- GeSi2 in Imma: HSE06 hybrid DFT calculated Eg 1.00 eV
- Ca2TaP3O12 in Fddd: r2SCAN meta-GGA calculated Eg 3.62 eV
- Ca2OSe in Pmmm: HSE06 hybrid DFT calculated Eg 2.68 eV
- SnTe (stannous telluride) in Pm-3m: HSE06 hybrid DFT calculated Eg 0.00 eV; vs measured: SnTe (rock salt, Fm-3m): band gap = 0.18 eV
- AlGaNa2Se4 in I-42m: HSE06 hybrid DFT calculated Eg 3.02 eV
- Hg2P2Se6 in C2/m: HSE06 hybrid DFT calculated Eg 1.73 eV
- K3NaSn2Se in Fd-3m: HSE06 hybrid DFT calculated Eg 2.07 eV
- CsTb7Ni4Cu12Si14Sb2 in P4mm: r2SCAN meta-GGA (remark: 4f levels left out) calculated Eg 0.00 eV
- B20 RhSi in P213: HSE06 hybrid DFT calculated Eg 0.00 eV
- LiSn2F9 in P-3c1: DD-r²SCANH with spin-orbit coupling calculated Eg 9.93 eV
- tau-Ni21B6Sb2: r2SCAN meta-GGA calculated Eg 0.00 eV
- BiNa2SbO6 in Pnn2: r2SCAN meta-GGA calculated Eg 1.51 eV
- W2TiO6 in Pbcn: HSE06 hybrid DFT calculated Eg 0.24 eV
- SnGe9 in I-4: HSE06 hybrid DFT calculated Eg 0.47 eV; vs measured: Ge0.9Sn0.1 (alloy, Fd-3m): smallest direct gap = 0.53 eV (film, 59 nm, 82 K, photovoltage spectroscopy)
- SnCaK2O4 in Pbcm: HSE06 hybrid DFT calculated Eg 4.44 eV
- LaSr3H9 in Pmma: DD-r²SCANH with spin-orbit coupling calculated Eg 2.35 eV
- CdLaON in R-3m: DD-r²SCANH with spin-orbit coupling calculated Eg 2.04 eV
- BeP2N4 (beryllium phosphorus nitride) in R-3: HSE06 hybrid DFT calculated Eg 5.59 eV
- HfScGe in I4/mmm: r2SCAN meta-GGA calculated Eg 0.00 eV
- PdSe (palladium monoselenide) in P4_2/mmc: r2SCAN meta-GGA calculated Eg 0.00 eV; vs measured: PdSe (B34, P42/m): band gap = 0.2 eV (polycrystal, thermal gap, n-type)
- Al3Ac3Y2O12 in Ia-3d: HSE06 hybrid DFT calculated Eg 4.73 eV
- Zr2Ba3S7 in Cmcm: r²SCAN+rVV10 calculated Eg 1.02 eV; vs measured: Zr2Ba3S7 (P42/mnm): band gap = 1.28 eV (single crystal, 295 K, photoluminescence peak)
- LiBa2BiSe in P63/mmc: HSE06 hybrid DFT calculated Eg 1.25 eV
- Be3PON3 in Cmc2_1: HSE06 hybrid DFT calculated Eg 7.00 eV
- RaSmCdPSe2 in Cmcm: DD-r²SCANH (remark: 4f levels left out) calculated Eg 1.74 eV
- Pd6Ge2Te in P-62c: r²SCAN+rVV10 calculated Eg 0.00 eV
- SiTe2 (silicon ditelluride) in I-42d: r2SCAN meta-GGA calculated Eg 1.81 eV
- InMgAgTe3 in C222_1: HSE06 hybrid DFT calculated Eg 1.64 eV
- ScTe in P4/nmm: r²SCAN+rVV10 calculated Eg 0.00 eV
- MoLa6O12 in R-3: r2SCAN meta-GGA calculated Eg 2.77 eV
- PbTi(BO3)2 in R-3: HSEsol calculated Eg 4.03 eV
- RbBa2Sr2Ca2H5S4 in C2/m: HSE06 hybrid DFT calculated Eg 3.50 eV